DFT results

tetragonal Na3SbS4
functional: DFT (PBE)
formation energy: -0.8 eV per atom

Ba4HgCdP4 (Cm)
functional: DD-RSH-CAM with spin-orbit coupling
calculated excess of the least direct gap over the band gap by DD-RSH-CAM: 0.00 eV

Y(OH)F2·H2O (C2/m)
functional: r²SCAN+rVV10
formation energy: -2.5 eV per atom

double perovskite Sr2NiMoO6 (I4/m)
functional: r2SCAN meta-GGA
formation energy: -2.5 eV per atom
lab value: formation enthalpy = -2418 kJ/mol (powder, 298.15 K, drop solution calorimetry)

Ba2Cd(BO3)2 (R-3m)
functional: r2SCAN meta-GGA
magnetic moment: 0.0 μB per atom

CsCrBr3 (Cmcm)
functional: r²SCAN+rVV10 fit to orders, mean field
mean-field Néel temperature by the fit to orders: 250 K

K2PdBr2Cl4 (I4/mmm)
functional: HSEsol
calculated least direct gap: 1.90 eV
density: 3.35 g/cm³
energy above competing phases: 4 meV/atom

Li4TiV3O8 (C2/m)
functional: r²SCAN+U
largest atomic moment: 1.84 μB
magnetisation: 0.00 T
lead of parallel spins over the best other order: -46 meV per magnetic atom

NaAgI2 (I41/amd)
functional: r2SCAN meta-GGA
density: 5.14 g/cm³
cohesive energy: 2.48 eV/atom

NaMn2AsTe (P4mm)
functional: r²SCAN+rVV10
largest atomic moment: 3.98 μB
magnetisation: 0.00 T
lead of parallel spins over the best other order: -438.9 meV per magnetic atom

V2O5 (Fdd2)
functional: r2SCAN meta-GGA
volume: 18 Å³ per atom
lab value: V2O5 (Pmmn): volume = 12.65 Å³/atom (diffraction)

CsOsO3F3 (R-3m)
functional: r²SCAN+rVV10
volume: 18 Å³ per atom